Computed values

[r²SCAN] Bi2Mg4O (I4/mmm): volume per atom = 20.2 Å3/atom
[LDA] NiBiNO (P4/nmm), at 12 GPa: volume per atom = 11.9 Å3/atom
[r²SCAN] ordered Ta0.6Nb0.4C (Immm), +2.25% biaxial strain in the (010) plane: volume per atom = 11.6 Å3/atom
[MS-PBEl] PtRh2Zr3 (P4/mmm): volume per atom = 17.9 Å3/atom
[r2SCAN+rVV10] ZrIn2Se3 (P2_1/m), +2.4% biaxial strain in the (010) plane: volume per atom = 28.3 Å3/atom
[HSE06+D3] PdZr2S6 (P-1): volume per atom = 21.1 Å3/atom
[HSE06] Ga2MgGeN4 (I-42m): volume per atom = 11.5 Å3/atom
[MACE-MPA-0 (machine-learned potential)] Cu3SnO4 (Fmm2): volume per atom = 12.9 Å3/atom
[vdW-DF-cx] Bi2Ba4O (I4mm): volume per atom = 36.5 Å3/atom
[r²SCAN] Al4Ni5Ge (P4/mmm): volume per atom = 11.9 Å3/atom
[r²SCAN] ordered PbS0.5Te0.5 (R3m), +0.5% biaxial strain in the (0001) plane: volume per atom = 30.7 Å3/atom
[PBEsol] Ni3Ru3Mo2 (P-6m2): volume per atom = 12.7 Å3/atom
[r²SCAN] FeCa2O3Cl (P4/nmm), -1% biaxial strain in the (001) plane: volume per atom = 14.3 Å3/atom [measured: unstrained FeCa2O3Cl (P4/nmm): volume 14.44 Å³/atom (diffraction)]
[LDA] Sc2C (P-3m1): volume per atom = 17.0 Å3/atom
[PBEsol] Mo2Sc2BC2 (P1): volume per atom = 13.0 Å3/atom
[HSE06+D3] CF4 (Fdd2): volume per atom = 14.0 Å3/atom [measured: CF4 (C2/c): volume 13.32 Å³/atom (diffraction)]
[r²SCAN] HgMgCd4Se4Te2 (Pmm2), at 6 GPa: volume per atom = 27.6 Å3/atom
[PBEsol] Co3FeSi2 (C2/m), at 7.5 GPa: volume per atom = 10.2 Å3/atom
[optB88-vdW] fcc Ir, -3% biaxial strain in the (110) plane: volume per atom = 14.1 Å3/atom [measured: unstrained Ir (Fm-3m): volume 14.15 Å³/atom (diffraction)]
[PBEsol] ordered Mg0.5Zn0.5O (Pna2_1): volume per atom = 11.9 Å3/atom
[r2SCAN+rVV10] W5HfTa4 (P4/mmm): volume per atom = 16.9 Å3/atom
[rVV10] Heusler TiRu2Al (Fm-3m): volume per atom = 14.3 Å3/atom
[PET-OMAD-S (machine-learned potential)] SiC7 (Cm): volume per atom = 6.8 Å3/atom
[PBEsol] GaB3N2P2 (Pm): volume per atom = 11.8 Å3/atom
[HSE06] IrLi2AgH6 (P-3m1), +1% biaxial strain in the (0001) plane: volume per atom = 11.0 Å3/atom
[SevenNet-0 (machine-learned potential)] Ni3RuCu3Mo (Aem2): volume per atom = 12.3 Å3/atom
[r²SCAN] Ge7Si (P-4m2): volume per atom = 22.4 Å3/atom
[r²SCAN] Y2CuZn4Ga3 (P-4m2): volume per atom = 17.6 Å3/atom
[LDA] GaMnVC (P6_3mc): volume per atom = 10.9 Å3/atom
[r2SCAN+rVV10] InSc2YN (P4/mmm): volume per atom = 19.2 Å3/atom
[HSE06] Fe2ZrGe (Fm-3m): volume per atom = 13.2 Å3/atom
[PET-OMat-S (machine-learned potential)] Hf2Fe6B (Fm-3m): volume per atom = 12.2 Å3/atom